{"compound": "triclinic SiAsS", "space_group": "P-1, #2", "system": "+1.2% uniaxial strain along [100]", "method": "HSE06+D3", "atomic volume [Å³/atom]": 24.1}
{"compound": "monoclinic magnesium hafnium oxide Mg2HfO4", "space_group": "C2/m, #12", "method": "r2SCAN", "atomic volume [Å³/atom]": 12.8}
{"compound": "In4NSb3", "space_group": "Amm2", "method": "PET-MAD-S 1.6 (machine-learned potential)", "atomic volume [Å³/atom]": 29.2}
{"compound": "tetragonal Hf-Pt-Pd compound HfPtPd2", "space_group": "P4/mmm, #123", "method": "HSEsol+SOC", "atomic volume [Å³/atom]": 15.4}
{"compound": "triclinic WAlS3O", "space_group": "P-1, #2", "method": "r2SCAN", "atomic volume [Å³/atom]": 17.9}
{"compound": "tetragonal Ti-Mo-Cu-Ni compound Ti3MoCuNi", "space_group": "I4/mmm, #139", "system": "-1% biaxial strain in the (110) plane", "method": "CHGNet 0.3.0 (machine-learned potential)", "atomic volume [Å³/atom]": 14.6}
{"compound": "BaPtWO6", "space_group": "P312", "method": "HSE06", "atomic volume [Å³/atom]": 15.3}
{"compound": "cubic Sc-Co-Sn compound ScCo2Sn", "space_group": "Fm-3m, #225", "system": "at 20 GPa", "method": "r2SCAN", "atomic volume [Å³/atom]": 13.2, "measured": "ScCo2Sn (Fm-3m) at ambient pressure: volume 14.81 Å³/atom (diffraction)"}